{"formula": "ThTiN2", "sg": "Pnma, orthorhombic", "xc": "DFT (r2SCAN)", "volume per atom [Å^3/atom]": 13}
{"formula": "beta-germanium disulfide", "sg": "P2_1/c, monoclinic", "experiment": "formation enthalpy -125 kJ/mol (at 298 K, by fluorine bomb calorimetry)", "xc": "r2SCAN+rVV10", "formation energy from the elements [eV per atom]": -0.4}
{"formula": "chalcopyrite-ordered InGaAs2", "experiment": "Ga0.5In0.5As (alloy, F-43m): band gap 0.72 eV (polycrystal, 300 K, direct, n = 5e16 to 2.5e18 cm-3, photoconductivity), band gap 0.81 eV", "xc": "hybrid DFT (HSE06)", "calculated smallest direct band-gap energy Eg,dir [eV]": 0.76, "calculated band gap with SOC [eV]": 0.64, "ρ [g cm⁻³]": 5.44, "energy relative to the most stable decomposition products [meV/atom]": 9}
{"formula": "Cu7Se4", "sg": "P-1, triclinic", "xc": "DFT (r2SCAN)", "net magnetic moment μ [μB per atom]": 0.0}
{"formula": "Sr15CaCu32O32", "sg": "C2, monoclinic", "xc": "B3LYP", "net magnetic moment μ [μB per atom]": 0.0}
{"formula": "Zr2W3Re(11-22) slab", "sg": "P6_3/mmc, hexagonal", "xc": "DFT (r2SCAN)", "γ_surf [J/m²]": 3.1}
{"formula": "BaSrSi4", "sg": "Pnma, orthorhombic", "xc": "the study of doping limits (r2SCAN, against HSE06's band edges)", "p-type pinning energy relative to the VBM [eV]": 0.01, "EC − EF at the n-type doping limit [eV]": -0.50}
{"formula": "CsLaIr4Ge2Si2", "sg": "P4mm, tetragonal", "xc": "DFT (r2SCAN)", "formation energy from the elements [eV per atom]": -0.7}
{"formula": "SrBiO2Cl", "sg": "I4mm, tetragonal", "xc": "r2SCAN+rVV10", "formation energy from the elements [eV per atom]": -2.3}
{"formula": "Zn2InSbN4", "sg": "Pmn21", "xc": "the study of doping limits (r2SCAN+rVV10, against HSE06's band edges)", "p-type pinning energy relative to the VBM [eV]": 0.89, "EC − EF at the n-type doping limit [eV]": -0.40}
{"formula": "PbTa7O19", "sg": "C2, monoclinic", "xc": "DFT (r2SCAN)", "volume per atom [Å^3/atom]": 13}
{"formula": "Sc2Hf4Re9Al3(0001) slab", "sg": "R-3m, rhombohedral", "xc": "DFT (r2SCAN)", "γ_surf [J/m²]": 2.3}
{"formula": "Co3O4(OH)2", "sg": "Pnma, orthorhombic", "xc": "r2SCAN+U", "net magnetic moment μ [μB per atom]": 0.0}
{"formula": "CsGdF4", "sg": "Pnma, orthorhombic", "xc": "hybrid DFT (HSE06)", "calculated electronic band gap [eV]": 8.8}
{"formula": "Ti6PdZn", "sg": "P4mm, tetragonal", "xc": "r2SCAN+rVV10", "modulus of elasticity in shear [GPa]": 33, "Young modulus [GPa]": 91}
{"formula": "MnSb2O6", "sg": "P42/mnm", "case": "(112) surface", "xc": "DFT (r2SCAN)", "electron work function [eV]": 5.3}
{"formula": "RbDySe2(0001) slab", "sg": "R-3m, rhombohedral", "xc": "r2SCAN+rVV10", "γ_surf [J/m²]": 0.6}
{"formula": "Ga12O17", "sg": "C2/m", "xc": "DFT (r2SCAN)", "net magnetic moment μ [μB per atom]": 0.0}
{"formula": "CaRh3As2", "sg": "C2/m", "case": "(11-3) surface", "xc": "DFT (r2SCAN)", "electron work function [eV]": 4.2}
{"formula": "TlCuZn7Be7S16", "sg": "R3m, rhombohedral", "xc": "DFT (r2SCAN)", "volume per atom [Å^3/atom]": 18}
{"formula": "RbLaThTiO6", "sg": "P4/nmm, tetragonal", "xc": "DFT (r2SCAN)", "area-averaged γ of the equilibrium crystal shape (ECS) [J/m²]": 0.32, "area fraction of the dominant facet family in the Wulff shape [%]": 71, "flatness of the equilibrium crystal shape": 5.71, "elongation of the equilibrium crystal shape": 1, "degree of sphericity of the equilibrium crystal habit": 0.58, "energy of formation for a particle 5 nanometres in size [eV per atom]": -3.429}
{"formula": "CsAsS3", "sg": "Cmce, orthorhombic", "xc": "hybrid DFT (HSE06)", "calculated smallest direct band-gap energy Eg,dir [eV]": 2.34}
{"formula": "Hg2CdZnTe4", "sg": "I-42m", "case": "(102) surface", "xc": "r2SCAN+rVV10", "γ_surf [J/m²]": 0.3}
{"formula": "W17InAs2", "sg": "I-4m2, tetragonal", "xc": "DFT (r2SCAN)", "ρ [g cm⁻³]": 16.61, "energy relative to the most stable decomposition products [meV/atom]": 77, "crystal binding energy relative to isolated atoms [eV per atom]": 7.15, "density of states at the Fermi level [per eV per atom]": 0.45}